First-principles data

Within LDA, Na2HgSiO4 in C2221 is found to have a calculated smallest direct gap of 1.746 eV. Within MACE-MPA-0 (machine-learned potential), HfVO4 in P21/c is found to have a min. optical phonon freq. at Γ (imag. as negative) of -44.05 1/cm. Within PBE, H2InFeO4 in Pm (remark: not the ground state) is found to have a total magnetic moment per atom of 0.62 μ_B/atom. Hf3TiO8 in I-42m was studied in PBEsol, where its electron band mass equals 2.93 mₑ. L11 NiCu (-1.6% [1-100] uniaxial strain) was studied in LDA (remark: doubtful), where its mean ε_trans equals 0.535 %. Within rigid-ion Morse (force field), cubic CaTiO3 is found to have a volume of 11.4 Å³ per atom. Experimentally, CaTiO3 (Pnma) has a volume of 11.18 Å³/atom (298 K, diffraction). InAl2N3 in Immm was studied in LDA (remark: doubtful), where its electron band mass equals 0.34 mₑ. Rb3CrF6 in I4/mmm was studied in LDA+U, where its maximum spin magnetic moment on a single atom equals 2.807 Bohr magnetons. Zn8S5Se3 in P3m1 (+2% (0001) biaxial strain, out-of-plane dimension fixed) was studied in PET-MAD-S 1.6 (machine-learned potential), where its total energy per atom referenced to zero strain equals 8.225 meV per atom and its mean in-plane stress σ∥ (positive = tensile) equals 3.046 GPa. Within MACE-MPA-0 (machine-learned potential), LuScO3 in P3m1 (remark: without LO-TO splitting) is found to have an ω_max(Γ) of 519 1/cm. Within PBEsol, ZrTiN2 in P-6m2 is found to have an electronic density of states near the Fermi level (within about 0.2 eV) of 0.273 states/eV per atom. InAlO3 in Cm was studied in HSE06@PBE, where its calculated energy gap equals 3.64 eV. Within PBE, CoTaSi2 in Pmmm is found to have a min. optical phonon freq. at Γ (imag. as negative) of -155.7 1/cm. Within PBE+U, Sc3Fe2O7 in Cm is found to have a volume of 11.9 Å³ per atom. Within HSE06@PBE, SnZrGe2O8 in Pmm2 is found to have a calculated smallest direct gap of 2.276 eV. Within GLLB-SC, a freestanding sheet of PtSe2 is found to have a calculated smallest direct gap of 2.215 eV. Al3InN4 in I4/mmm (+2.4% [001] uniaxial strain) was studied in PBEsol, where its total energy per atom referenced to zero strain equals 4.926 meV per atom and its longitudinal stress in uniaxial tension (+) or compression (−) equals 6.782 GPa. Within SevenNet-l3i5 (machine-learned potential), Ge2SbGaTe5 in P3m1 (remark: doubtful: it includes the strain energy of another functional's geometry) is found to have an E_f of -0.13 eV/atom. Within PBE0@PBE, LiBS2 in R3m (under 2 GPa) is found to have a calculated energy gap of 2.62 eV. Within MACE-MPA-0 (machine-learned potential), InScO3 in R-3c is found to have a volume of 12.8 Å³ per atom. Within r2SCAN, GeSiO4 in P21/c (+2.25% [001] uniaxial strain) is found to have a cell length a of 5.133 Å, a lattice constant b of 4.266 Å, a lattice parameter c of 5.220 Å, a ρ_calc of 5.279 g/cm3, an average nearest-neighbour interatomic distance of 1.787 Å and a shortest Ge–X distance (X in the first shell) of 1.869 Å. zinc-blende ZnS in F-43m (+3.6% shear strain between [001] and [110]) was studied in r2SCAN, where its total energy per atom referenced to zero strain equals 3.964 meV per atom and its shearing stress (τ) equals 1.802 GPa. Within PBE, NaBiO2 in R-3m is found to have a volume of 19.5 Å³ per atom. In experiments on NaBiO2 (C2/c), the volume is 15.60 Å³/atom (diffraction). Within PBEsol, Zn3CdTe4 in P-43m is found to have an incompressibility of 48 GPa.